Task: estimate the r2SCAN meta-GGA result for tetragonal sodium aluminum tin telluride (NaAlSnTe4) (space group #82).
Answer: relative permittivity εr (electronic contribution, averaged over directions) 6.424 and directionally averaged long-wavelength refractive index 2.535

Task: estimate the DFT (PBEsol) result for monoclinic ordered AgAlS0.5Se1.5 (space group #5) (+3.6% uniaxial strain parallel to [100]) (remark: doubtful).
Answer: relative permittivity εr (electronic contribution, averaged over directions) 7.116 and directionally averaged long-wavelength refractive index 2.668

Q: What does DFT (PBEsol) give for monoclinic PbCa2SrTe2Se2 (space group #10)?
A: The relative permittivity εr (electronic contribution, averaged over directions) is 7.753 and the directionally averaged long-wavelength refractive index is 2.784.

Q: What does PBEsol+D3(BJ) give for monoclinic AgSbO2 (space group #15)?
A: The relative permittivity εr (electronic contribution, averaged over directions) is 6.083 and the directionally averaged long-wavelength refractive index is 2.466.

Task: estimate the r2SCAN meta-GGA result for orthorhombic ordered YSc0.5In0.5N2 (space group #65) ((001) in-plane biaxial strain of +2.4%) (remark: doubtful).
Answer: relative permittivity εr (electronic contribution, averaged over directions) 8.774 and directionally averaged long-wavelength refractive index 2.962

Q: What does r2SCAN meta-GGA give for tetragonal ordered CdS0.25Se0.75 (space group #121) (remark: doubtful)?
A: The relative permittivity εr (electronic contribution, averaged over directions) is 6.286 and the directionally averaged long-wavelength refractive index is 2.507.
Measurements on CdS0.25Se0.75 (alloy, P63mc) find a refractive index of 2.38 (film, transmission).

Q: What does AK13 give for tetragonal ordered BeZn0.5Hg0.5S2 (space group #111)?
A: The relative permittivity εr (electronic contribution, averaged over directions) is 5.309, the directionally averaged long-wavelength refractive index is 2.304 and the Δn (ne − no) is 0.063.

Q: What does DFT-LDA give for trigonal cesium lithium iridium bromide (Cs2LiIrBr6) (space group #164)?
A: The relative permittivity εr (electronic contribution, averaged over directions) is 3.670, the directionally averaged long-wavelength refractive index is 1.916 and the Δn (ne − no) is 0.004.

Q: What does r2SCAN meta-GGA give for CsRbAl2S4 (space group C2)?
A: The relative permittivity εr (electronic contribution, averaged over directions) is 3.235 and the directionally averaged long-wavelength refractive index is 1.798.

Task: estimate the EV93 result for Ba2Sb2O7 (space group Imma).
Answer: relative permittivity εr (electronic contribution, averaged over directions) 4.060 and directionally averaged long-wavelength refractive index 2.015

Q: What does SOGGA11 give for SrSnF6 (space group R-3) (remark: doubtful)?
A: The relative permittivity εr (electronic contribution, averaged over directions) is 1.940, the directionally averaged long-wavelength refractive index is 1.393 and the Δn (ne − no) is 0.044.

Task: estimate the r2SCAN meta-GGA result for Na2TaBiO6 (space group R3) (at 2 GPa).
Answer: relative permittivity εr (electronic contribution, averaged over directions) 5.017, directionally averaged long-wavelength refractive index 2.240 and Δn (ne − no) 0.024

Q: What does r2SCAN meta-GGA give for orthorhombic sodium tetrathiophosphate (space group #31)?
A: The relative permittivity εr (electronic contribution, averaged over directions) is 3.152 and the directionally averaged long-wavelength refractive index is 1.775.

Task: estimate the r2SCAN+D3(BJ)-ATM result for rhombohedral lutetium aluminum gallium nitride (Lu2Al2GaN5) (space group #166) (-2.4% uniaxial strain parallel to [1-100]).
Answer: relative permittivity εr (electronic contribution, averaged over directions) 7.071 and directionally averaged long-wavelength refractive index 2.659

Q: What does r2SCAN+D3(BJ) give for lithium niobate-type zinc metagermanate (+1% uniaxial strain parallel to [11-20])?
A: The relative permittivity εr (electronic contribution, averaged over directions) is 4.315 and the directionally averaged long-wavelength refractive index is 2.077.

Task: estimate the r2SCAN+D3(BJ)-ATM result for tetragonal yttrium niobium sulfide (YNbS4) (space group #88) (remark: doubtful).
Answer: relative permittivity εr (electronic contribution, averaged over directions) 8.457 and directionally averaged long-wavelength refractive index 2.908

Q: What does DFT (PBEsol) give for SrAg2SiS4 (space group I222) (on the lattice of BaAg2SiS4) (remark: doubtful)?
A: The relative permittivity εr (electronic contribution, averaged over directions) is 6.589 and the directionally averaged long-wavelength refractive index is 2.567.

Task: estimate the DFT (PBEsol) result for rhombohedral sodium lithium silver carbide (Na2LiAg3C6) (space group #155).
Answer: relative permittivity εr (electronic contribution, averaged over directions) 3.846, directionally averaged long-wavelength refractive index 1.961 and Δn (ne − no) 0.519

Q: What does DFT (PBEsol) give for BeAu2SiS4 (space group I-4) (remark: doubtful)?
A: The relative permittivity εr (electronic contribution, averaged over directions) is 8.999 and the directionally averaged long-wavelength refractive index is 3.000.

Task: estimate the DFT (PBEsol) result for hexagonal InRbPH (space group #186) (remark: doubtful).
Answer: relative permittivity εr (electronic contribution, averaged over directions) 6.713 and directionally averaged long-wavelength refractive index 2.591

Task: estimate the DFT-LDA result for rhombohedral trimagnesium dinitride (space group #167).
Answer: relative permittivity εr (electronic contribution, averaged over directions) 6.025 and directionally averaged long-wavelength refractive index 2.454
Experiment gives Mg3N2 (Ia-3) a refractive index of 2.3 (film, at 886 nm, spectroscopic ellipsometry).

Q: What does DFT (PBEsol) give for monoclinic GaNa4ICl4 (space group #12)?
A: The relative permittivity εr (electronic contribution, averaged over directions) is 3.269 and the directionally averaged long-wavelength refractive index is 1.808.

Task: estimate the DFT (PBEsol) result for orthorhombic ordered Sc0.2In0.4Ga0.4N (space group #44) (remark: doubtful).
Answer: relative permittivity εr (electronic contribution, averaged over directions) 7.351, orientation-averaged phonon thermal conductivity at room temperature 45.16 W/mK, directionally averaged lattice thermal conductivity at room temperature without isotope scattering 46.61 W/mK and directionally averaged long-wavelength refractive index 2.711

Task: estimate the DFT (PBEsol) result for monoclinic beryllium mercury sulfide (BeHgS2) (space group #8) ((001) in-plane biaxial strain of +1.5%) (remark: doubtful).
Answer: relative permittivity εr (electronic contribution, averaged over directions) 7.534 and directionally averaged long-wavelength refractive index 2.745